Calculated properties

Calculations on RhIrSe3 (R-3) with HSE06 yield a calculated VBM–CBM gap of 0.68 eV.
With G₀W₀@r2SCAN, with spin-orbit coupling where it matters, at 300 K, we obtain for Ca2Ta2O7 (Imma) (start: r²SCAN, carriers: holes) a hole DOS effective mass (G0W0) of 4.75 m₀.
Calculations on Pd3Au2Cd (C2/m) with r²SCAN yield a calculated density of 13.91 g cm⁻³, an energy above the convex hull of competing phases of -7 meV/atom, a cohesive energy of 3.65 eV per atom and a Fermi-level density of states of 0.24 per eV per atom.
With r²SCAN, we obtain for HfTaNb2 (Fm-3m) a ΔEf of 0.08 eV per atom.
With r2SCAN, from the optical spectrum, we obtain for Ba3AgBi4O12 (I4/mmm) an intraband plasma frequency of 3.41 eV.
With r2SCAN+rVV10, we obtain for the (100) surface of Cs3(P2O2F10)(PF6) (P-1) a surface energy per unit area of 0.20 J/m2.
Calculations on Ba2LaFeO6 (Fm-3m) with r2SCAN+U yield a maximum local magnetic moment of 2.80 μ_B, a magnetization of 0.00 T and an energy advantage of parallel spin alignment over the best alternative arrangement of -5 meV per magnetic atom.
Calculations on Ag2InGaTe4 (I-42m) (temperature: 300) with Boltzmann equation in PET-MAD, on a structure that the potential relaxed and DFT didn't yield a ratio of coherences' conductivity κC to total lattice thermal conductivity at 300 K (Boltzmann equation, machine-learned force field) of 4.00 %, a four-phonon scattering fraction for heat-carrying phonons at 300 K (BTE, MLIP) of 23.0 %, a κ-weighted median phonon MFP (MLIP, BTE, 300 K) of 70.9 nm, a phonon thermal conductivity along a at 300 K from the BTE with MLIP force constants of 2.34 W m⁻¹ K⁻¹, a lattice thermal conductivity along the b axis at 300 K from the Boltzmann transport equation with a machine-learning potential of 2.34 W m⁻¹ K⁻¹ and a c-axis lattice thermal conductivity at 300 K from the Boltzmann transport equation with a machine-learned potential of 1.99 W m⁻¹ K⁻¹.
With r2SCAN+rVV10, we obtain for La2CuSbSe4S (Pnma) a net magnetic moment μ of 0.00 μB per atom.
With r²SCAN, we obtain for SrGa2TiN4 (P3_121) a mean atomic volume of 13.2 Å³/atom.
With r2SCAN+U, we obtain for Mg2VO3 (Immm) (temperature: 300, grain: 20) a four-phonon contribution to the total scattering rate of heat-carrying phonons at 300 K (BTE, r2SCAN+U) of 6.6 % and a phonon mean free path at 50% cumulative lattice thermal conductivity at 300 K (BTE, r2SCAN+U) of 54.9 nm.
With r2SCAN+rVV10, we obtain for Ag2CdP8 (P2_1/c) a calculated VBM–CBM gap of 0.72 eV.
Calculations on Ca2Mg(CO3)3 (P31c) with r²SCAN yield a mean atomic volume of 11.2 Å³/atom.
Calculations on YCuO2 (P6_3/mmc) with r2SCAN+U yield a κph,a (300 K, r2SCAN+U BTE) of 17.48 W m⁻¹ K⁻¹, a lattice thermal conductivity along the b axis at 300 K (BTE, r2SCAN+U) of 17.48 W m⁻¹ K⁻¹, a κph ∥ c (300 K, BTE, r2SCAN with Hubbard U) of 27.94 W m⁻¹ K⁻¹, a phonon thermal conductivity κph in the direction where it is highest, from the Boltzmann equation with r2SCAN+U at 300 K of 27.94 W m⁻¹ K⁻¹, a phonon mean free path at 50% cumulative lattice thermal conductivity at 300 K (BTE, r2SCAN+U) of 174.4 nm and an average lattice thermal conductivity of the isotopically pure crystal at 300 K (BTE, r2SCAN+U) of 21.33 W m⁻¹ K⁻¹.
With r²SCAN, we obtain for Y5In2O2 (Imma) a ρ(300 K) for 8 nm × 8 nm wire (r2SCAN, SOC-corrected where applicable) of 89.8 μΩ·cm, a Drude scattering time τ at 300 K of 12.0 fs, a phonon contribution to the resistivity at 77 K from Ziman's formula with the r2SCAN functional and any spin-orbit coupling (SOC) correction of 20.49 μΩ·cm, an intraband plasma energy at the r2SCAN level of 1.92 eV, a temperature coefficient of the phonon-limited resistivity at 300 K (r2SCAN, with any spin-orbit correction) of 0.360 % per K and a maximum-to-minimum directional resistivity ratio from r2SCAN with any spin-orbit coupling correction of 2.31.
Calculations on Ta3W4B2(111) surface (Cmmm) with r²SCAN yield a surface energy per unit area of 3.38 J/m2.
Calculations on LaCoBN (P4/nmm) (spin-orbit: if heavy) with isotropic Eliashberg theory in r2SCAN yield a Tc (isotropic Migdal–Eliashberg) of 0.0 K.
Calculations on MgCdTe2 (P-4m2) with r2SCAN+rVV10 yield a mean atomic volume of 34.0 Å³/atom.
Calculations on MgGa2ZrN4 (Pc) with r²SCAN yield a net magnetic moment μ of 0.00 μB per atom.
With r²SCAN, we obtain for HfTi2Nb4(02-27) surface (R-3m) an electron work function of 3.45 eV.
With r2SCAN+U, we obtain for LiBa4CrRe2O12 (R-3m) a net magnetic moment μ of 0.05 μB per atom.
With Boltzmann equation in r2SCAN+U, we obtain for RbCrTiV2O8 (Cm) (temperature: 300) a mean relative phonon linewidth at 300 K (r2SCAN+U) of 2.9 % and an off-diagonal share of the phonon thermal conductivity at 300 K in an r2SCAN+U BTE calculation of 6.12 %.
Calculations on A15 Nb3Au with r²SCAN yield a calculated density of 11.12 g cm⁻³, an energy above the convex hull of competing phases of 5 meV/atom, a cohesive energy of 5.81 eV per atom and a Fermi-level density of states of 1.39 per eV per atom.
With HSE06, we obtain for Ba3BO4F (I4/mcm) a calculated Eg^dir of 5.06 eV.
With r2SCAN, at 300 K with vibrations, we obtain for zinc(II) selenide a mean atomic volume at T = 300 K (r²SCAN, lattice vibrations included) of 22.93 Å³/atom. Experiment gives it a volume of 22.55 Å³/atom (diffraction).
Calculations on the (10-11) surface of SbTe2 (P-3m1) with r2SCAN+rVV10 (remark: perhaps lowered by a distortion) yield a surface energy per unit area of 0.25 J/m2.
Calculations on PZO (P2_1/c) with HSE06 yield a calculated VBM–CBM gap of 3.87 eV.
Calculations on NH4In4Br5 (P-4) with r²SCAN yield an electronic dielectric permittivity εel (r2SCAN meta-GGA) of 5.77.
With r²SCAN, we obtain for W5Pd4Se (P4/mmm) a mean atomic volume of 15.6 Å³/atom.
Calculations on Be7SnTe8 (P3m1) with r2SCAN+rVV10 yield a calculated VBM–CBM gap of 0.73 eV.
With r2SCAN+rVV10, we obtain for AgMn2InSe4(100) surface (I-4) a surface energy per unit area of 0.80 J/m2.
With r²SCAN, we obtain for Be7SiN6 (P-4m2) (temperature: 300) a κL along c at 300 K (r2SCAN-BTE) of 12.71 W m⁻¹ K⁻¹.